Simulation summary

compound	space group	measured	functional	remark	result
ZrBe3	Pmmn	-	the RPA on formation and cohesion (on r2SCAN's orbitals)	from hcp Zr	formation energy by the RPA -0.19 eV per atom
KPN2	I-42d	-	the RPA on formation and cohesion (on r2SCAN's orbitals)	-	formation energy by the RPA -0.57 eV per atom
LaZnTl	P63/mmc	-	the RPA on formation and cohesion (on r2SCAN's orbitals)	-	formation energy by the RPA -0.392 eV per atom
tetragonal silver indium disulfide	-	-	the RPA on formation and cohesion (on r2SCAN's orbitals)	from fcc In	formation energy by the RPA -0.54 eV per atom
delafossite copper(I) gallium oxide	R-3m, #166	-	the RPA on formation and cohesion (on r2SCAN's orbitals)	-	formation energy by the RPA -1.57 eV per atom; cohesive energy by the RPA 4.30 eV per atom
Sr2La2O5	Cmce	-	the RPA on formation and cohesion (on r2SCAN's orbitals)	-	formation energy by the RPA -3.28 eV per atom
herzenbergite (stannous sulfide)	-	formation enthalpy -0.518 eV/atom (298 K)	the RPA on formation and cohesion (on r2SCAN's orbitals)	from white Sn	formation energy by the RPA -0.548 eV per atom
chalcopyrite AgInSe2	I-42d	formation enthalpy -241.8 kJ/mol, or -0.6265 eV/atom	the RPA on formation and cohesion (on r2SCAN's orbitals)	from fcc In	formation energy by the RPA -0.499 eV per atom
Cu3Au-type InSc3	-	-	the RPA on formation and cohesion (on r2SCAN's orbitals)	from fcc In	formation energy by the RPA -0.264 eV per atom
hexagonal potassium sodium antimonide K2NaSb	P6_3/mmc, #194	-	the RPA on formation and cohesion (on r2SCAN's orbitals)	-	formation energy by the RPA -0.56 eV per atom
orthorhombic TiFe5 intermetallic	Cmmm, #65	-	the RPA on formation and cohesion (on r2SCAN's orbitals)	from hcp Ti	formation energy by the RPA -0.077 eV per atom
half-Heusler MgLiSb	-	-	the RPA on formation and cohesion (on r2SCAN's orbitals)	-	formation energy by the RPA -0.504 eV per atom; cohesive energy by the RPA 2.35 eV per atom
orthorhombic Co2C (dicobalt carbide)	Pnnm, #58	formation enthalpy 16.72 kJ/mol (298 K)	the RPA on formation and cohesion (on r2SCAN's orbitals)	from ferromagnetic hcp Co	formation energy by the RPA 0.22 eV per atom
orthorhombic Ba2In2O5 (barium indium oxide)	Ima2, #46	-	the RPA on formation and cohesion (on r2SCAN's orbitals)	from fcc In	formation energy by the RPA -2.35 eV per atom
monoclinic La2PtZn intermetallic	P2_1/m, #11	-	the RPA on formation and cohesion (on r2SCAN's orbitals)	-	formation energy by the RPA -0.683 eV per atom
SrAl2O4	P21	formation enthalpy -2325 kJ/mol (298 K, Barin's thermochemical tables)	the RPA on formation and cohesion (on r2SCAN's orbitals)	-	formation energy by the RPA -3.39 eV per atom; cohesive energy by the RPA 5.93 eV per atom
ZrTi2H4	I41/a	-	the RPA on formation and cohesion (on r2SCAN's orbitals)	from hcp Zr and hcp Ti	formation energy by the RPA -0.42 eV per atom
monoclinic Mn2LiKSi4O12	C2/m, #12	-	the RPA on formation and cohesion (on r2SCAN's orbitals)	from α-Mn and O2 molecules	formation energy by the RPA -2.727 eV per atom
orthorhombic Rb2P2S6	Immm, #71	-	the RPA on formation and cohesion (on r2SCAN's orbitals)	-	formation energy by the RPA -0.81 eV per atom
tetragonal HgLi2GeSe4	I-42m, #121	-	the RPA on formation and cohesion (on r2SCAN's orbitals)	-	formation energy by the RPA -0.76 eV per atom; cohesive energy by the RPA 2.84 eV per atom
tetragonal strontium calcium titanium oxide SrCa2Ti2O7	I4/mmm, #139	-	the RPA on formation and cohesion (on r2SCAN's orbitals)	from hcp Ti	formation energy by the RPA -3.343 eV per atom
cubic tin germanide SnGe7	P-43m, #215	-	the RPA on formation and cohesion (on r2SCAN's orbitals)	from white Sn	formation energy by the RPA 0.03 eV per atom
Zr3TiN4	R-3m	-	the RPA on formation and cohesion (on r2SCAN's orbitals)	from hcp Zr and hcp Ti	formation energy by the RPA -1.80 eV per atom
cubic Fe5Co3 intermetallic	Im-3m, #229	-	the RPA on formation and cohesion (on r2SCAN's orbitals)	from ferromagnetic hcp Co	formation energy by the RPA -0.14 eV per atom